Computed values

Within rVV10, C6H4N2O4 (P21/c) (at 1.5 GPa) is found to have a cell volume per atom of 9.4 Å³/atom. Experiment gives C6H4N2O4 (P21/c) at ambient pressure a volume of 10.37 Å³/atom (90 K, diffraction).
Within PET-MAD-S 1.6 (machine-learned potential), Ag2VPO6 (C2/m) (+1% biaxial strain in the (100) plane) is found to have a cell volume per atom of 12.4 Å³/atom. In the lab, unstrained Ag2VPO6 (C2/m) shows a volume of 12.33 Å³/atom (diffraction).
Within PBEsol, Mo3B4 (Immm) is found to have a K_0 of 326 GPa.
Within PET-OMat-S (machine-learned potential), Sc3Ag3MnSe8 (R-3m) is found to have a frequency of the lowest Γ-point optical mode (negative values denote imaginary frequencies) of -26.61 cm^-1.
Within LDA, Pd₄AuAgSn₄ (Pm, No. 6) is found to have a theoretical electronic band gap of 0.00 eV.
Within rSCAN, hexagonal-diamond Ge (P63/mmc) (+3% biaxial strain in the (11-20) plane) is found to have an E_strained − E_unstrained of 20.91 meV atom⁻¹ and a mean biaxial stress (tension positive) of 4.572 GPa.
MnReIr₈ (P4/m, No. 83) (120° spin-spiral state) was studied in HSE06, where its maximum spin magnetic moment on a single atom equals 3.909 μB.
URh₂Si₂ (I4/mmm, No. 139) was studied in OFR2, where its density of electronic states g(E) within roughly 0.4 eV on either side of the Fermi level equals 0.775 states/eV per atom and its maximum spin magnetic moment on a single atom equals 2.021 μB. In the lab, it shows an ordered moment of 2 μB (ThCr2Si2 type, for U).
ZnCd3TeSe3 (R3m) was studied in HSE06, where its formation enthalpy equals -0.71 eV/atom.
SnBr2 (Pnma) (+3% uniaxial strain along [001], other dimensions held) was studied in evGW@r2SCAN, where its theoretical electronic band gap equals 3.91 eV. When unstrained SnBr2 (Pnma) is measured, the band gap is 3.4 eV (powder, 300 K, diffuse reflectance).
Within PBEsol, Nb₄FeCu₃ (P4/mmm, No. 123) is found to have a cell volume per atom of 14.3 Å³/atom.
Within LDA, C₂H₄P₄ (Cc, No. 9) (P = 3 GPa) is found to have an average electron effective mass of 0.58 m_e.
Within HSE06, Hf6CoSe2 (P-62m) (+2.4% uniaxial strain along [1-100], other dimensions held) is found to have a density of electronic states g(E) within roughly 0.2 eV on either side of the Fermi level of 0.407 states/eV per atom, an E_strained − E_unstrained of 6.904 meV atom⁻¹ and a stress along the uniaxial loading direction (positive for tension) of 4.897 GPa.
Within PET-OMat-S (machine-learned potential), PdNiIn2Bi (P3m1) (+0.75% biaxial strain in the (10-10) plane) is found to have a cell volume per atom of 21.4 Å³/atom.
CH₄N₂Se (Pmc2₁, No. 26) (P = 1 GPa) was studied in HSE06+D3, where its theoretical lowest direct band-gap energy E_dir equals 3.928 eV.
BaPbAl₄O₈ (Pm, No. 6) was studied in r2SCAN, where its formation enthalpy equals -3.08 eV/atom.
Cu₂CrSe₄ (C2, No. 5) was studied in r2SCAN+rVV10, where its theoretical electronic band gap equals 0.00 eV.
Within rev-vdW-DF2, Hf₂TaS₂Se₄ (P3m1, No. 156) is found to have a density of electronic states g(E) within roughly 0.2 eV on either side of the Fermi level of 0.322 states/eV per atom.
Within SevenNet-l3i5 (machine-learned potential), Mn₆CoAl (P4/mmm, No. 123) is found to have a K_0 of 114 GPa.
Sc6AsN5 (P31m) was studied in PBEsol, where its isotropic shear modulus μ (Hill approximation) equals 34.56 GPa, its E_Hill equals 94.44 GPa, its C11 equals 184.9 GPa, its C12 equals 121.9 GPa and its C13 equals 107.4 GPa.
Within PBEsol, FrCs₂Ag₃Sb₂ (R3̄m, No. 166) is found to have a frequency of the lowest Γ-point optical mode (negative values denote imaginary frequencies) of 22.21 cm^-1, an average high-frequency dielectric constant of 7.913 and a long-wavelength index of refraction (isotropic average) of 2.813.
Within PBEsol+SOC, Ti2Mn2VNiAl2 (P-4m2) (remark: doubtful) is found to have a density of electronic states g(E) within roughly 0.2 eV on either side of the Fermi level of 1.398 states/eV per atom, a maximum spin magnetic moment on a single atom of 2.167 μB and a max. abs. orbital moment on a single atom of 0.044 μB.
Within HSE06, Mn₂RuAuSb₂ (P4̄m2, No. 115) is found to have a total magnetic moment per atom of 1.34 μB per atom.
Within r2SCAN, MnZrO₃ (R3c, No. 161) is found to have a formation enthalpy of -3.03 eV/atom.
Hf6NiAs2 (P-62m) was studied in PBEsol, where its cell volume per atom equals 18.3 Å³/atom.
Within HSE06, Rb2NaHoF6 (I4/m) is found to have a maximum spin magnetic moment on a single atom of 3.928 μB.
SbSeCl (C2, No. 5) was studied in r2SCAN+D3(BJ) (remark: doubtful: it includes the strain energy of another functional's geometry), where its formation enthalpy equals -0.50 eV/atom.
SrO (strontium oxide) (P6₃/mmc, No. 194) ((112̄0) in-plane biaxial strain of +2%) was studied in LDA, where its cell volume per atom equals 16.5 Å³/atom. Experimentally, unstrained SrO (Fm-3m) has a volume of 17.18 Å³/atom (diffraction).
Ga4BP5 (R3m) was studied in LDA, where its theoretical electronic band gap equals 0.67 eV.
C₁₄H₁₀Ga₂Cl₄O₄ (P1̄, No. 2) was studied in rVV10 (remark: doubtful), where its average electron effective mass equals 4.89 m_e.
Within PBEsol, chalcopyrite ZnSnAs2 (I-42d) (+2.4% uniaxial strain along [110], other dimensions held) is found to have an E_strained − E_unstrained of 4.571 meV atom⁻¹ and a stress along the uniaxial loading direction (positive for tension) of 2.489 GPa.
Nb2Se (P4/nmm) was studied in rVV10, where its density of electronic states g(E) within roughly 0.2 eV on either side of the Fermi level equals 0.695 states/eV per atom, its isotropic shear modulus μ (Hill approximation) equals 40.40 GPa, its E_Hill equals 102.9 GPa, its C11 equals 218.5 GPa, its C12 equals 95.84 GPa and its C13 equals 28.19 GPa.